Computed values

We ran PBEsol on SnSi3C2Ge2 (Pmm2, #25) (+1.6% biaxial strain in the (001) plane) and found that its volume is 17 Å^3/atom. We ran PET-OMat-S (machine-learned potential) on CdMnS2 (Cm) and found that its volume is 24 Å^3/atom. When Nb2CuAl (Pmmm, #47) is calculated with PBEsol, the volume is 15 Å^3/atom. When ZrReS2Te2 (P-6m2, #187) is calculated with r2SCAN+rVV10, the volume is 23 Å^3/atom. When YCl (R-3m) is calculated with PBE+D3(BJ), the volume is 27 Å^3/atom. We ran PET-MAD-S 1.6 (machine-learned potential) on ZrTaNb2N4 (Pmm2, #25) (-3% biaxial strain in the (001) plane) and found that its volume is 10 Å^3/atom. When CsMo2Se6 (Fd-3m) is calculated with SevenNet-0 (machine-learned potential), the volume is 31 Å^3/atom. Measurements on unstrained K4SnO4 (P-1) find a volume of 19.83 Å³/atom (diffraction). We ran MACE-MPA-0 (machine-learned potential) on K4SnO4 (P-1, #2) (-1% biaxial strain in the (001) plane) and found that its volume is 21 Å^3/atom. As measured, GeSe (Pnma) at ambient pressure has a volume of 22.91 Å³/atom (diffraction). We ran PET-OMat-S (machine-learned potential) on rock-salt GeSe (Fm-3m) (at 4 GPa) and found that its volume is 21 Å^3/atom. When NaLiBa2As2 (P-62m, #189) (-1.5% biaxial strain in the (10-10) plane) is calculated with PBE, the volume is 29 Å^3/atom. When ordered InP0.5As0.5 (R3m, #160) is calculated with PBE, the volume is 28 Å^3/atom. We ran MACE-MPA-0 (machine-learned potential) on NiPd (R-3m, #166) (at 3 GPa) and found that its volume is 13 Å^3/atom. Measurements on NbN (Fm-3m) find a volume of 10.47 Å³/atom (diffraction). We ran SCAN on NbN (Fm-3m) and found that its volume is 11 Å^3/atom. When Mg2SnSiO6 (R3) is calculated with MACE-MPA-0 (machine-learned potential), the volume is 10 Å^3/atom. When SnMoS4 (P2_1/m, #11) is calculated with PBE+D3(BJ), the volume is 20 Å^3/atom. We ran PBE on Mo2Co (Fm-3m, #225) (at 5 GPa) and found that its volume is 15 Å^3/atom. When Ga4PBi2Sb (I-42m) is calculated with PET-OMAD-S (machine-learned potential), the volume is 27 Å^3/atom. When ordered Si0.5Ge0.2Sn0.3 (Cm, #8) is calculated with PBEsol, the volume is 24 Å^3/atom. We ran PBEsol on CaCuO2 (P4/mmm, #123) and found that its volume is 12 Å^3/atom. When ordered Ga0.75Al0.25N (Pmc2_1, #26) (-1.5% uniaxial strain along [100]) is calculated with PBE, the volume is 11 Å^3/atom. When FeNiB2 (Pmn2_1, #31) is calculated with PET-MAD-S 1.6 (machine-learned potential), the volume is 8 Å^3/atom. We ran SevenNet-l3i5 (machine-learned potential) on Ni2WSn (Fm-3m, #225) and found that its volume is 14 Å^3/atom. As measured, CsGe (P-43n) has a volume of 39.77 Å³/atom (296 K, diffraction). When CsGe (Cmcm, #63) is calculated with PBEsol, the volume is 38 Å^3/atom. When PbSnCTe (R3m, #160) is calculated with rVV10, the volume is 31 Å^3/atom. When InBPAs (P3m1, #156) is calculated with PBE, the volume is 19 Å^3/atom. When unstrained C (P63/mmc) is measured, the volume is 5.56 Å³/atom (diffraction). When lonsdaleite (C) (+0.8% biaxial strain in the (0001) plane) is calculated with revPBE+D3(BJ), the volume is 6 Å^3/atom. When CoRu (P4/mmm, #123) is calculated with PBE, the volume is 12 Å^3/atom. We ran PBE on Fe6PtNi5 (P4/mmm, #123) (+0.8% uniaxial strain along [110]) and found that its volume is 12 Å^3/atom. Experimentally, Sc2O3 (Ia-3) has a volume of 11.80 Å³/atom (diffraction). When B-type Sc2O3 (C2/m) is calculated with rigid-ion Morse (force field), the volume is 12 Å^3/atom. When GeBiSbTe4 (R3m, #160) (-1% biaxial strain in the (0001) plane) is calculated with LDA, the volume is 30 Å^3/atom. We ran PBEsol on SrYGaO4 (I4mm, #107) and found that its volume is 12 Å^3/atom. When ordered CdSe0.25Te0.75 (Pmm2, #25) (-4.5% biaxial strain in the (100) plane) is calculated with PET-OMat-S+D3(BJ) (machine-learned potential), the volume is 32 Å^3/atom.